First-principles data

Within RPA@r²SCAN, Fe2RuB3 [R32] is found to have a ΔE_f of -0.10 eV atom⁻¹.
Within GGA-PBEsol, CaOsCoC2 [I-4m2] is found to have a ΔE_f of 0.06 eV atom⁻¹.
Within MACE-MPA-0 (machine-learned potential), La2Pd2Cd [P4/mbm] is found to have a ΔE_f of -0.78 eV atom⁻¹.
PtSn [Pm-3m] was studied in r²SCAN, where its ΔE_f equals -0.16 eV atom⁻¹. As measured, PtSn (P63/mmc) has a formation enthalpy of -117.2 kJ/mol (298 K, direct calorimetry).
Within MACE-MPA-0 (machine-learned potential), CaSnCl6 [P312] is found to have a ΔE_f of -1.56 eV atom⁻¹.
Within r²SCAN, Ba5Mg [C2/m] is found to have a ΔE_f of 0.02 eV atom⁻¹.
Pb2Sn2MgS5 [R3m] was studied in r²SCAN, where its ΔE_f equals -0.72 eV atom⁻¹.
V3Ru2 [P4/mmm] was studied in GGA-PBEsol, where its ΔE_f equals -0.26 eV atom⁻¹.
Within optB88-vdW, KTaSe2 [P63/mmc] is found to have a ΔE_f of -0.98 eV atom⁻¹.
Al4S2Se3Te [Pm] was studied in rev-vdW-DF2, where its ΔE_f equals -0.84 eV atom⁻¹.
Within HSE, Co3Pt2Ni3 [R-3m] (remark: doubtful: the cell isn't fully relaxed) is found to have a ΔE_f of -0.24 eV atom⁻¹.
Within HSE, Ba2IrRhSb2F2 [P-4m2] (remark: doubtful: it includes the strain energy of another functional's geometry) is found to have a ΔE_f of -1.99 eV atom⁻¹.